Calculated properties

SevenNet-l3i5 (machine-learned potential) predicts that AsGa4N3 (P3m1) ((10-10)-plane biaxial strain: +3%) has an average volume per atom of 14.1 Å³/atom.
LDA predicts that Ge2S4Se4SiSn (C2/m) has an average volume per atom of 21.0 Å³/atom.
r2SCAN+rVV10 gives Ag2CuSnTe4 (I-42m) an average volume per atom of 30.3 Å³/atom.
HSE06+D3(BJ) predicts that Ga2Al2Te5Se (Cm) has an average volume per atom of 26.4 Å³/atom.
LDA gives MgTe (Fm-3m) an average volume per atom of 24.9 Å³/atom. In experiments on MgTe (P63mc), the volume is 33.00 Å³/atom (diffraction).
PBEsol predicts that O2Ru2S4Sr (C2) ((001)-plane biaxial strain: +1%) has an average volume per atom of 18.2 Å³/atom.
HISS predicts that Al2MoV8W (I4/mmm) has an average volume per atom of 13.7 Å³/atom.
LDA gives Al2NP (R3m) (P = 2.5 GPa) an average volume per atom of 14.4 Å³/atom.
LDA gives Ge3Si8Sn (P3m1) an average volume per atom of 21.1 Å³/atom.
HSE06 predicts that PdPt (R-3m) has an average volume per atom of 15.0 Å³/atom.
LDA gives silver orthothiophosphate (P-43m) ((111)-plane biaxial strain: +1.5%) an average volume per atom of 20.5 Å³/atom. In experiments on unstrained Ag3PS4 (Pmn21), the volume is 21.32 Å³/atom (diffraction).
SOGGA gives BiIn2Ni2Sb (P-4m2) an average volume per atom of 20.3 Å³/atom.
PET-OMat-S (machine-learned potential) gives PdZnF4 (I-4) an average volume per atom of 16.7 Å³/atom.
PBEsol gives ordered Mo0.5W0.5Rh3 (P-6m2) an average volume per atom of 13.8 Å³/atom.
Stillinger-Weber (force field) gives CdHg4Se3Te2 (Cm) an average volume per atom of 30.3 Å³/atom.
HSE06 gives Cu2GaBSe4 (I-4) an average volume per atom of 19.5 Å³/atom.
r2SCAN+SOC predicts that B2Rh3Sc (P6/mmm) has an average volume per atom of 12.6 Å³/atom.
PBEsol gives Al2RhRu (P4/mmm) an average volume per atom of 13.1 Å³/atom.
r2SCAN predicts that Ag2Al2SSe3 (C2) has an average volume per atom of 23.7 Å³/atom.
HSE06 gives RuPd2NiGe2 (P-4m2) (+1.5% uniaxial strain along [001]) an average volume per atom of 14.3 Å³/atom.
PBEsol predicts that LaInO3 (P63/mmc) (at 16 GPa) has an average volume per atom of 14.1 Å³/atom. Experimentally, LaInO3 (Pnma) at ambient pressure has a volume of 13.97 Å³/atom (295 K, diffraction).
PBEsol gives AuBiO2 (C2/m) an average volume per atom of 17.7 Å³/atom.
PBEsol+D3 gives vacancy-ordered double perovskite rubidium hexabromostannate(IV) an average volume per atom of 31.6 Å³/atom.
PBEsol predicts that Ag2AuC6Na3 (C2/m) has an average volume per atom of 18.1 Å³/atom.
r2SCAN predicts that AlCuPtTa (F-43m) has an average volume per atom of 15.0 Å³/atom.
MS1 gives MoNbAl2 (P4/mmm) an average volume per atom of 15.9 Å³/atom.
HSE06 gives AgHgMg2Zn2 (C2/m) ((001)-plane biaxial strain: +2.25%) an average volume per atom of 19.3 Å³/atom.
BEEF-vdW gives MnOZr3 (Pm-3m) (-3% uniaxial strain parallel to [110]) an average volume per atom of 17.5 Å³/atom.
r2SCAN predicts that GeLaNi (I4_1md) has an average volume per atom of 21.1 Å³/atom.
r2SCAN predicts that Cd4Hg2S4TeSe (P1) (+1.5% biaxial strain in the (001) plane) has an average volume per atom of 28.0 Å³/atom.
B3PW91 gives Mg3Zn3Se5Te (P3m1) an average volume per atom of 25.8 Å³/atom.
SevenNet-l3i5 (machine-learned potential) gives Rh3Hg2Sb (P-3m1) an average volume per atom of 17.4 Å³/atom.